Crystal & Symmetry & System & measured & Theory & Remark & Result \\
\hline
Mn$_{4}$AlC$_{2}$As & P$\bar{6}$m2 & no spin & - & GAM & - & computed E$_{g}$ 0.0 eV \\
Zr2MnIr2NiAl2 & P-4m2 & - & - & DFT-LDA & doubtful: it includes the strain energy of another functional's geometry & E$_{form}$ -0.7 eV per atom \\
CSi$_{5}$ & C222 & - & - & DFT (PBEsol) & - & volume per atom 16 Å³/atom \\
Zn$_{5}$Ir$_{6}$Al & Immm & - & - & DFT (PBEsol) & - & electronic density of states near the Fermi level (within about 0.4 eV) 0.726 states/eV per atom; Hill-averaged shear modulus G$_{H}$ 98.55 GPa; Hill Young's modulus E$_{H}$ 259.9 GPa; ν$_{H}$ 0.319; longitudinal wave velocity of the polycrystalline aggregate 4.872 km s⁻¹; aggregate shear-wave velocity V$_{S}$ 2.514 km s⁻¹ \\
SrMnF$_{6}$ & P312 & - & - & vdW-DF-cx & - & total magnetic moment per atom 0.4 μ_B/atom \\
Ge$_{2}$SnTe$_{4}$ & C2/m & -2.4% biaxial strain in the (001) plane & - & PET-MAD-S 1.6 (machine-learned potential) & - & volume per atom 30 Å³/atom \\
Ni$_{3}$Pt$_{4}$Cu & P4/mmm & +2% uniaxial strain along [001] & - & DFT (PBEsol) & - & unit cell dimension a 2.675 Å; lattice parameter c 14.55 Å; theoretical density 16.26 g/cc; average distance from each atom to its closest neighbor 2.616 Å; shortest bond length from Pt to its first coordination sphere 2.605 Å; longest Pt–X distance (X = first-shell neighbor) 2.675 Å \\
Ge$_{4}$Te$_{3}$Se & Pm$\bar{3}$m & - & - & DFT (PBEsol) & - & theoretical density 6.337 g/cc; average distance from each atom to its closest neighbor 2.910 Å; unit cell dimension a 5.820 Å; mean bond length between the Ge site and its 6 nearest neighbours 2.910 Å \\
B-Ta$_{2}$O$_{5}$ & C2/c & - & Ta2O5 (phase not stated): band gap 4.0 eV (n-type) & evGW0@r²SCAN & - & computed E$_{g}$ 4.9 eV \\
C$_{14}$H$_{4}$O$_{12}$ & P$\bar{1}$ & - & - & r²SCAN+D3(BJ)-ATM & doubtful & effective mass of electrons 4.70 mₑ \\
Ba$_{2}$Mo$_{2}$CO$_{5}$ & P4/mmm & - & - & hybrid DFT (HSE06) & - & lowest optical-branch frequency at the BZ center (negative for an imaginary mode) -135.4 cm-1 \\
KNaPo & P4/nmm & - & - & WC & - & computed E$_{g}$ 1.2 eV \\
Nb$_{2}$Pd$_{2}$GeSi & Pmc2$_{1}$ & - & - & DFT (r2SCAN) & - & electronic density of states near the Fermi level (within about 0.4 eV) 0.535 states/eV per atom; Hill-averaged shear modulus G$_{H}$ 77.94 GPa; Hill Young's modulus E$_{H}$ 206.6 GPa; ν$_{H}$ 0.325; longitudinal wave velocity of the polycrystalline aggregate 5.805 km s⁻¹; aggregate shear-wave velocity V$_{S}$ 2.953 km s⁻¹ \\
Ge$_{2}$Si$_{2}$C & Imm2 & -3.6% biaxial strain in the (100) plane & - & hybrid DFT (HSE06) & - & electronic density of states near the Fermi level (within about 0.2 eV) 0.045 states/eV per atom \\
Fe$_{2}$Co$_{5}$Ni$_{3}$ & P3m1 & - & - & PET-OMat-S (machine-learned potential) & - & Hill-averaged shear modulus G$_{H}$ 71.19 GPa; Hill Young's modulus E$_{H}$ 184.7 GPa; C$_{11}$ 275.6 GPa; C$_{12}$ 133.0 GPa; C$_{13}$ 67.25 GPa; C$_{33}$ 283.1 GPa \\
Sc$_{3}$VCo$_{4}$ & R$\bar{3}$m & - & - & DFT (r2SCAN) & doubtful & E$_{form}$ -0.3 eV per atom \\
Ag6GeSO8 & I41/amd & +3% shear strain between [100] and [001] & - & hybrid DFT (HSE06) & - & computed min. direct gap 0.792 eV \\
Cs$_{2}$LiCrH$_{6}$ & P$\bar{3}$m1 & - & - & PBEsol+DMFT & - & computed E$_{g}$ 3.2 eV \\
NpN & P63/mmc & - & NpN (NaCl type, Fm-3m): saturation moment per atom 0.7 μB & hybrid DFT (HSE06) & - & total magnetic moment per atom 2.0 μ_B/atom \\
α-Ti$_{3}$AlC$_{2}$ & - & - & a = 3.075, c = 18.567 Å (312 MAX phase, hexagonal, 300 K, powder XRD), density 4.2 g/cm³ (312 MAX phase) & DFT (r2SCAN) & - & unit cell dimension a 3.069 Å; lattice parameter c 18.63 Å; theoretical density 4.252 g/cc; average distance from each atom to its closest neighbor 2.230 Å; shortest bond length from C to its first coordination sphere 2.072 Å; longest C–X distance (X = first-shell neighbor) 2.194 Å \\
CaBi2ZrO6 & P-6m2 & - & - & hybrid DFT (HSE06) & - & E$_{form}$ -2.0 eV per atom \\
GaSnO$_{3}$ & P$\bar{3}$1m & on the lattice of AlSnO3 & - & DFT (r2SCAN) & - & bulk modulus B 145 GPa \\
BaCa$_{3}$Rh$_{6}$Cu$_{2}$ & R3m & on the lattice of BaCa3Pt6Cu2 & - & hybrid DFT (HSE06) & - & electronic density of states near the Fermi level (within about 0.4 eV) 0.634 states/eV per atom \\
IrCuO4 & I41md & - & - & DFT-LDA & doubtful: it includes the strain energy of another functional's geometry & E$_{form}$ -1.0 eV per atom \\